Compound & Space group & System & lab value & Method & Result \\
\hline
AuCo2Zr2 & Immm & - & - & r2SCAN & total magnetic moment per atom 0.15 Bohr magnetons per atom \\
rock-salt InTe & - & +2% [110] uniaxial strain & unstrained InTe (Fm-3m): volume 29.22 Å³/atom (diffraction) & r2SCAN & V/N 30.4 Å³/atom \\